Calculated properties

rock-salt NbC, at a pressure of 6 GPa by DFT (PBEsol) → D(E) averaged from about 0.2 eV below to about 0.2 eV above EF 0.353 states/eV per atom, average Fermi velocity 8.325 10⁵ m/s, G_VRH 233.0 GPa, isotropic Young's modulus in the Voigt–Reuss–Hill (VRH) scheme 571.1 GPa, C11 779.2 GPa, C12 130.7 GPa [experiment: NbC (Fm-3m) at ambient pressure: shear modulus = 198 GPa (room-temperature experiment of Brown et al. 1966), Young's modulus = 580 GPa; NbC (rock salt, Fm-3m) at ambient pressure: C11 = 620 GPa (single crystal), C12 = 200 GPa (single crystal)]
PtNiSi₄ (space group R3̄m) by LAK → D(E) averaged from about 0.2 eV below to about 0.2 eV above EF 0.305 states/eV per atom
C15 HfW₂ by DFT (PBEsol) → D(E) averaged from about 0.2 eV below to about 0.2 eV above EF 0.416 states/eV per atom, G_VRH 98.63 GPa, isotropic Young's modulus in the Voigt–Reuss–Hill (VRH) scheme 259.9 GPa, C11 351.2 GPa, C12 180.3 GPa, C44 108.6 GPa
cubic TaC, at a pressure of 2 GPa by DFT (PBEsol) → D(E) averaged from about 0.2 eV below to about 0.2 eV above EF 0.305 states/eV per atom, average Fermi velocity 9.878 10⁵ m/s, G_VRH 232.1 GPa, isotropic Young's modulus in the Voigt–Reuss–Hill (VRH) scheme 572.0 GPa, C11 793.3 GPa, C12 136.9 GPa [experiment: TaC (B1, Fm-3m) at ambient pressure: shear modulus = 220 GPa (300 K), C11 = 550 GPa (single crystal, neutron data), C12 = 150 GPa (single crystal, neutron data); TaC (Fm-3m) at ambient pressure: Young's modulus = 560 GPa]
HgAl₂C₂ (space group P3̄m1) by DFT (LDA) → D(E) averaged from about 0.2 eV below to about 0.2 eV above EF 0.108 states/eV per atom
VB₂ (space group P6/mmm), same cell size and shape as TaB₂ by LAK → D(E) averaged from about 0.2 eV below to about 0.2 eV above EF 0.529 states/eV per atom, average Fermi velocity 4.074 10⁵ m/s
WC-type NbN, -2% [112̄0] uniaxial strain by DFT (PBE) → D(E) averaged from about 0.2 eV below to about 0.2 eV above EF 0.108 states/eV per atom, E(ε) − E(0) 7.073 meV per atom, tension-positive uniaxial stress -10.65 GPa
zinc-blende SnGe, (001) in-plane biaxial strain of -1.6% by DFT (PBEsol) → D(E) averaged from about 0.2 eV below to about 0.2 eV above EF 0.043 states/eV per atom, G_VRH 31.14 GPa, isotropic Young's modulus in the Voigt–Reuss–Hill (VRH) scheme 79.16 GPa, E(ε) − E(0) 4.397 meV per atom, ⟨σ∥⟩ (tension positive) -1.480 GPa, Poisson's ratio (Voigt–Reuss–Hill average) 0.271
LaNi (space group Cmcm) by DFT (PBEsol) → D(E) averaged from about 0.2 eV below to about 0.2 eV above EF 0.829 states/eV per atom, average Fermi velocity 3.959 10⁵ m/s, Drude plasma energy ħω_p averaged over directions 4.600 eV, direction-averaged resistivity scaling figure of merit (ρ0λ) 11.31 10⁻¹⁶ Ω m²
Sn₂Cu (space group P3̄m1) by rVV10 → D(E) averaged from about 0.2 eV below to about 0.2 eV above EF 0.445 states/eV per atom, average Fermi velocity 10.54 10⁵ m/s
TiCd (space group P4/nmm), +1% biaxial strain in the (001) plane by DFT (PBEsol) → D(E) averaged from about 0.2 eV below to about 0.2 eV above EF 0.645 states/eV per atom, average Fermi velocity 3.407 10⁵ m/s, Drude plasma energy ħω_p averaged over directions 4.204 eV, intraband plasma frequency ωp (E ∥ ab) 4.386 eV, c-axis Drude plasma frequency 3.812 eV, direction-averaged resistivity scaling figure of merit (ρ0λ) 15.06 10⁻¹⁶ Ω m²
TiNi2Zr (space group Fm-3m) by DFT (r2SCAN) → D(E) averaged from about 0.2 eV below to about 0.2 eV above EF 1.193 states/eV per atom, average Fermi velocity 3.316 10⁵ m/s
Cu₂Al₃ (space group P3̄m1), (0001) in-plane biaxial strain of -2% by DFT (r2SCAN) → D(E) averaged from about 0.2 eV below to about 0.2 eV above EF 0.199 states/eV per atom, E(ε) − E(0) 11.16 meV per atom, ⟨σ∥⟩ (tension positive) -6.324 GPa
YPd₂Si₂ (space group I4/mmm) by DFT (PBEsol) → D(E) averaged from about 0.2 eV below to about 0.2 eV above EF 0.498 states/eV per atom, G_VRH 58.33 GPa, isotropic Young's modulus in the Voigt–Reuss–Hill (VRH) scheme 154.3 GPa, C11 212.0 GPa, C12 77.25 GPa, C13 127.9 GPa
NaAlGa (space group P4/nmm), on the lattice of NaAlSi by DFT (r2SCAN) → D(E) averaged from about 0.2 eV below to about 0.2 eV above EF 0.376 states/eV per atom
B1 LaS by DFT (PBE) → D(E) averaged from about 0.2 eV below to about 0.2 eV above EF 0.588 states/eV per atom, average Fermi velocity 6.772 10⁵ m/s, Drude plasma energy ħω_p averaged over directions 5.681 eV, direction-averaged resistivity scaling figure of merit (ρ0λ) 11.22 10⁻¹⁶ Ω m²
TaVMoC₂ (space group R3m) by DFT (LDA) → D(E) averaged from about 0.2 eV below to about 0.2 eV above EF 0.626 states/eV per atom
RhPtNiAl₃ (space group P4mm) by DFT (LDA) → D(E) averaged from about 0.2 eV below to about 0.2 eV above EF 0.367 states/eV per atom
AlB2-type TaB₂ by DFT (r2SCAN) → D(E) averaged from about 0.2 eV below to about 0.2 eV above EF 0.319 states/eV per atom, average Fermi velocity 9.081 10⁵ m/s, Drude plasma energy ħω_p averaged over directions 9.320 eV, intraband plasma frequency ωp (E ∥ ab) 9.210 eV, c-axis Drude plasma frequency 9.536 eV, direction-averaged resistivity scaling figure of merit (ρ0λ) 5.783 10⁻¹⁶ Ω m²
AlB2-type TiB₂ by DFT (r2SCAN) → D(E) averaged from about 0.2 eV below to about 0.2 eV above EF 0.126 states/eV per atom, Drude plasma energy ħω_p averaged over directions 3.793 eV, intraband plasma frequency ωp (E ∥ ab) 3.901 eV, c-axis Drude plasma frequency 3.569 eV, direction-averaged resistivity scaling figure of merit (ρ0λ) 21.77 10⁻¹⁶ Ω m², in-plane ρ0 × λ (⊥ c) 19.99 10⁻¹⁶ Ω m²
AlB2-type NbB2 (space group P6/mmm), +1% uniaxial strain along [0001] by DFT (LDA) → D(E) averaged from about 0.2 eV below to about 0.2 eV above EF 0.339 states/eV per atom, average Fermi velocity 8.272 10⁵ m/s
TiSb2 (space group I4/mcm) by DFT (PBE) (remark: doubtful) → D(E) averaged from about 0.2 eV below to about 0.2 eV above EF 0.261 states/eV per atom
VNbCS (space group R3m) by DFT (PBE) → D(E) averaged from about 0.2 eV below to about 0.2 eV above EF 0.586 states/eV per atom, average Fermi velocity 3.223 10⁵ m/s
NbVN₂ (space group P6̄m2) by r2SCAN+rVV10 → D(E) averaged from about 0.2 eV below to about 0.2 eV above EF 0.127 states/eV per atom